Computed values

With LDA, we obtain for trigonal K$_{2}$ThSb$_{2}$ [P$\bar{3}$m1, #164] a computed direct band gap of 1.018 eV.
Calculations on tetragonal LaNb$_{2}$Ru$_{3}$ [P4/mmm, #123] ((100) in-plane biaxial strain of +1.6%) with PBEsol yield a computed band gap of 0.00 eV.
With rVV10, we obtain for trigonal HfSn$_{2}$S$_{2}$Se$_{4}$ [P3m1, #156] an orientationally averaged effective hole mass (harmonic average) of 0.286 m0, a Voigt–Reuss–Hill shear modulus of 19.81 GPa, a modulus of elasticity (Hill average) of 50.12 GPa, a C$_{11}$ of 105.8 GPa and a C$_{12}$ of 28.52 GPa.
Calculations on C40 CrSi2 [P6222] (at 10 GPa) with r2SCAN (remark: without LO-TO splitting) yield a top zone-centre optical mode of 523 cm⁻¹. Measurements on CrSi2 (P6222) find a highest zone-centre phonon of 456 cm⁻¹ (the highest Raman-active mode, at 295 K, by Raman spectroscopy, on a single crystal).
With N12, we obtain for rhombohedral CuTaO$_{3}$ [R$\bar{3}$c, #167] a bulk modulus K of 231 GPa.
With LDA, we obtain for tetragonal CoCu$_{2}$In [P4/mmm, #123] (in the PdCu$_{2}$In lattice) a density of states within about 0.2 eV of the Fermi energy of 0.695 states/eV per atom, a mean Fermi velocity ⟨v$_{F}$⟩ of 2.827 10⁵ m/s, a spin polarization around the Fermi energy of -16.75 % and a maximum local spin moment of 0.137 μB.
Calculations on monoclinic AgSbS [C2/m, #12] with SG4 (remark: doubtful: it relaxed to a cell whose proportions differ from the given one's by over 8%) yield a formation energy of 0.02 eV atom⁻¹.
With GFN1-xTB (tight binding), we obtain for rhombohedral ordered In$_{0.25}$Ga$_{0.75}$P$_{0.75}$Sb$_{0.25}$ [R3m, #160] a Voigt–Reuss–Hill shear modulus of 28.00 GPa, a modulus of elasticity (Hill average) of 73.81 GPa, a C$_{11}$ of 106.6 GPa, a C$_{12}$ of 53.29 GPa, a C$_{13}$ of 40.17 GPa and a C$_{33}$ of 128.3 GPa.
With HSE06, we obtain for rhombohedral cadmium telluride [R3m, #160] a computed band gap of 1.53 eV. In experiments on CdTe (F-43m), the band gap is 1.45 eV (bulk).
Calculations on cubic V$_{6}$IrGe [Pm$\bar{3}$, #200] with PBEsol (remark: without LO-TO splitting) yield a top zone-centre optical mode of 289 cm⁻¹.
Calculations on SrHfN2 [P4/nmm] with HSE06 yield a computed direct band gap of 2.570 eV.
Calculations on orthorhombic MoCrB$_{2}$ [Amm2, #38] with AM05 (remark: doubtful: it includes the strain energy of another functional's geometry) yield a formation energy of -0.55 eV atom⁻¹.